First-principles data

## Ba3SrZn2W2O12 (R3m)
MPB, on r2SCAN with the gap of HSE06 results
smallest distance between the centers of two waveguides for 633 nm light: 982 nm

## YMoN3 (Pna21)
r²SCAN results
elastic shear modulus: 75 GPa
Young modulus: 195 GPa

## TlY2CuS4 (Cmcm), wavelength: 225
HSE06 results
HSE06 refractive index at 225 nm: 2.76
birefringence at 225 nm from the HSE06 band structure: 0.341

## BaAg2GeS4 (I-42m)
HSE06 results
computed electronic band gap: 1.64 eV
measured: band gap = 2.12 eV (tetragonal)

## KScW2O8 (C2/m)
HSE06 results
computed electronic band gap: 4.80 eV

## Fe4Pt (I4/m)
GGA-PBEsol results
mean spin polarization of the phonon-limited electrical conductivity: 86 %
maximum current spin polarization in any direction (electron–phonon scattering only): 87 %
absolute value of the average spin polarisation of the phonon-limited current: 86 %
intrinsic (phonon-limited) resistivity along the easy transport direction at room temperature: 3.77 μΩ-cm

## MgZn4Se5 (I-4), temperature: 300, grain: 20
HSE06 results
κph at room temperature along the most thermally conductive direction, from the BTE at the HSE06 level: 12.90 W/mK
average lattice thermal conductivity without isotope scattering at room temperature from the Boltzmann transport equation using HSE06: 13.16 W/mK
4ph share of the total scattering rate of heat-carrying phonons at room temperature (HSE06 phonon BTE): 12.6 %
cutoff MFP giving half of the total lattice thermal conductivity at room temperature by the BTE with the HSE06 hybrid functional: 189.1 nm
a-axis lattice thermal conductivity at room temperature (BTE, HSE06): 12.90 W/mK
κph,b (300 K, HSE06 BTE): 12.90 W/mK

## LiSr3Tl (Cmcm)
r²SCAN results
remark: the magnetic order is undecided
maximum local magnetic moment: 0.10 Bohr magnetons
saturation magnetization: 0.00 T
Fermi-level spin polarization magnitude: 18 %
energy change from FM to the most stable non-FM ordering: 1 meV per magnetic atom

## HgZn3Se4 (Pmn21), temperature: 300, mass of: Hg, mass: 65.4
Boltzmann equation in r2SCAN+rVV10, with Hg's mass set to 65.4 results
off-diagonal share of the phonon thermal conductivity at room temperature from r2SCAN Boltzmann transport with one atomic species assigned a different mass: 4.01 %
four-phonon contribution to the total scattering rate of heat-carrying phonons at room temperature with one element's mass modified (BTE, r2SCAN): 24.5 %
Λ50 at room temperature (phonon BTE, r2SCAN, mass of one element changed): 86.6 nm
BTE-calculated LTC along the a axis at room temperature using r2SCAN with one element assigned a different mass: 4.58 W/mK
κl,b (300 K, BTE, r2SCAN, mass substitution on one element): 4.42 W/mK
κph ∥ c (300 K, phonon BTE, DFT-r2SCAN, modified mass for one element): 4.81 W/mK

## Ag2In2SeS3 (C2)
r²SCAN results
E_f: -0.56 eV per atom

## ZrPd2P2 (I4/mmm)
r²SCAN results
E_f: -0.69 eV per atom

## Ga4GeSb2Te (I-42m), temperature: 600, bands: hse06, carriers: holes, doping: 19
AMSET without the carriers' screening of phonons (r2SCAN's bands fitted to HSE06's, with spin-orbit coupling) results
AMSET hole drift mobility at T = 600 K: 200 cm²/(V s)
hole mobility μh at 600 K along the second-highest-mobility axis (AMSET): 197 cm²/(V s)
polar optical phonon (POP) fraction of intrinsic hole scattering at 600 K: 80 %
Fröhlich scattering rate for holes in the pristine material at 600 K: 19.8 per ps
AMSET electrical conductivity at 600 K for a hole concentration of 10¹⁹ cm⁻³: 217 S/cm
thermoelectric power from AMSET for 10¹⁹ holes/cm³ at 600 K: 320 uV/K

## chalcopyrite CuGaSe2, temperature: 300
HSE06 results
lattice thermal conductivity along the c axis at room temperature (BTE, HSE06): 7.80 W/mK

## BaGe7P12 (R-3)
r2SCAN+rVV10, quasi-harmonic to first order results
linear thermal expansivity α averaged from 300 K to 1000 K using the r2SCAN meta-GGA: 9.0 ×10⁻⁶ K⁻¹
thermal pressure coefficient αK_T at room temperature calculated with r²SCAN: 1.28 MPa/K
average Grüneisen parameter at room temperature (r2SCAN): 0.76
r²SCAN orientation-averaged coefficient of linear thermal expansion at room temperature: 8.3 ×10⁻⁶ K⁻¹
linear thermal expansion coefficient along the a axis at room temperature (r2SCAN): 8.6 ×10⁻⁶ K⁻¹
linear thermal expansion coefficient along the b axis at room temperature (r2SCAN): 8.6 ×10⁻⁶ K⁻¹

## K2Mg2Si2O7 (P-31m), gap: G0W0
r2SCAN with the gap of G₀W₀@r2SCAN, with independent particles results
maximum principal long-wavelength index of refraction: 1.60
single-oscillator energy E0: 15.8 eV

## InSb2Se (C2/m)
r2SCAN+rVV10 results
average volume per atom: 31.2 Å3/atom

## CaFe2O4-type SrY2O4
HSE06 results
computed minimum direct band gap: 5.30 eV
measured: band gap = 6.1 eV (vacuum-ultraviolet reflectance)

## ilmenite-type TlSbO3, (0001) surface
r2SCAN+rVV10 results
ionisation energy: 5.56 eV

## PdTe5 (P-3m1)
r²SCAN results
⟨ε2^inter⟩ (λ = 800–2500 nm): 84.8
spectrally averaged (700–1350 nm) volume-normalised absorption of a small nanosphere in water: 2.0 μm² per μm³
spectrally averaged (400–700 nm) volume-normalised absorption of a small nanosphere in water: 11.1 μm² per μm³

## Kurrol's salt (NaPO3) (P21/c)
Slack's formula on r2SCAN's elastic constants results
κL (Slack, 300 K): 1.4 W/mK

## kesterite-type Cu2ZnSiTe4
r²SCAN results
E_f: -0.23 eV per atom

## Sr3CaO4 (Cmmm)
r²SCAN results
crystal density: 4.66 g cm⁻³
signed distance to the hull of all other phases (positive above): 27 meV/atom
cohesive energy Ec: 5.36 eV per atom

## Cu5As (Cmmm)
r²SCAN results
elastic shear modulus: 46 GPa
Young modulus: 124 GPa

## D8m W5Si3, (111) surface
r²SCAN results
surface formation energy: 2.58 J m-2